DFT results

We ran hybrid DFT (HSE06) on SnTi4C2Se (space group No. 187) (on the lattice of Zr4SnC2Se) and found that its computed band gap is 0.00 eV.
We ran hybrid DFT (HSE06) on NbVSiGe (space group No. 25) and found that its transverse speed of sound in a polycrystal is 3.186 km/s and its elastic Debye temperature is 431.6 K.
We ran rVV10 on NbO2At (space group No. 63) and found that its volume is 20.4 Å³ per atom.
We ran hybrid DFT (HSE06) on FeB4 (space group No. 71) and found that its volume is 7.1 Å³ per atom. Measurements on FeB4 (Pnnm) find a volume of 7.28 Å³/atom (diffraction).
When Sc2CF2 (space group No. 164) is calculated with PET-MAD-S 1.6 (machine-learned potential), the formation energy is -2.73 eV per atom.
We ran DFT-PBEsol on MoZrSi (space group No. 189) and found that its lowest optical phonon at the zone centre (negative if imaginary) is 118.0 cm⁻¹.
We ran hybrid DFT (HSE06) on CaSnS2 (space group P4/mmm) and found that its lowest optical phonon at the zone centre (negative if imaginary) is -82.61 cm⁻¹.
When fcc Au (+3% biaxial strain in the (111) plane, other dimensions held) is calculated with DFT (r2SCAN), the density of states within about 0.2 eV of the Fermi level is 0.280 states/eV per atom, the mean Fermi velocity is 14.10 10⁵ m/s, the Drude plasma energy (mean over directions) is 8.905 eV, the Drude plasma energy (in the basal plane) is 8.877 eV, the Drude plasma energy (along c) is 8.961 eV and the resistivity times mean free path, ρλ (mean over directions) is 8.828 10⁻¹⁶ Ω m². As measured, unstrained Au (Fm-3m) has a plasma energy of 9 eV (Drude, interband term separate), a plasma energy of 9.03 eV and a plasma energy of 9 eV.